DFT results

Within r2SCAN meta-GGA, SiPN<sub>3</sub> (Cc) is found to have a density of 2.99 g/cm3, a decomposition energy (negative if stable) of 8 meV per atom and a cohesive energy E<sub>c</sub> of 5.30 eV atom⁻¹.
Within r2SCAN+rVV10, CrAl15Sb12As4 (R3m) is found to have a maximum local magnetic moment of 3.23 Bohr magnetons, a μ<sub>0M</sub> of 0.00 T and an energetic preference for ferromagnetism over the lowest-lying alternative ordering of -8 meV per magnetic atom.
Within r2SCAN+rVV10, K<sub>2</sub>MgGeTe<sub>4</sub> (I-42m) is found to have a calculated bandgap energy of 0.91 eV.
Within r2SCAN meta-GGA, MoAlB MAB phase is found to have a G of 155 GPa and a Young's modulus (Y) of 378 GPa. In experiments on it, the shear modulus is 151.2 GPa (layered orthorhombic MoAlB, ceramic, 300 K, resonant ultrasound spectroscopy) and the Young's modulus is 372.9 GPa (layered orthorhombic MoAlB, ceramic, 300 K, resonant ultrasound spectroscopy).
Within r2SCANh, SrMg8Hg7Zn16S32 (P-42m) is found to have a net spin moment of 0.00 μB per atom.
the HfTi<sub>5</sub>C<sub>4</sub>(11-2) surface (C2/m) was studied in DFT (PBEsol), where its work function equals 3.87 eV.
Within r2SCAN meta-GGA, MAB phase Mn2AlB2 (Cmmm) is found to have a degree of elongation of the equilibrium particle shape of 1.25, a flatness of the equilibrium crystal shape of 1.01, a relative area of the most exposed facet family in the Wulff construction of 43 %, a ⟨γ⟩_Wulff of 2.027 J m⁻², a formation energy of a 5-nanometer particle of -0.239 eV atom⁻¹ and an ECS sphericity of 0.91.
Within RPBE, the Ba<sub>2</sub>NiSn<sub>6</sub>(10-10) surface (P-3m1) is found to have a N adsorption energy (RPBE) of 1.04 eV.